First-principles data

Q: What does PET-OMat-S+D3(BJ) (machine-learned potential) give for CuI (P-3m1)?
A: The mean atomic volume is 25 Å3/atom.
As measured, CuI (F-43m) has a volume of 29.08 Å³/atom (diffraction).

Task: estimate the AM05 result for Ni5Pd2Pt2 (C2/m).
Answer: total magnetic moment per atom 0.6 Bohr magnetons per atom

Task: estimate the PET-OMAD-S (machine-learned potential) result for MoYN3 (P21/m).
Answer: arithmetic mean of the Voigt and Reuss shear moduli 48.32 GPa, isotropic Young's modulus in the Voigt–Reuss–Hill (VRH) scheme 129.1 GPa, ν (Hill average) 0.336, longitudinal acoustic velocity (polycrystalline average) 6.266 km s⁻¹, transverse sound velocity vt of the polycrystalline aggregate 3.116 km s⁻¹ and elastic-constant Debye temperature TD 420.8 K

Task: estimate the DFT-PBEsol result for the (100) surface of BaAuAgGe2 (I-4m2) (9.1 Å film).
Answer: surface energy 0.8 J/m^2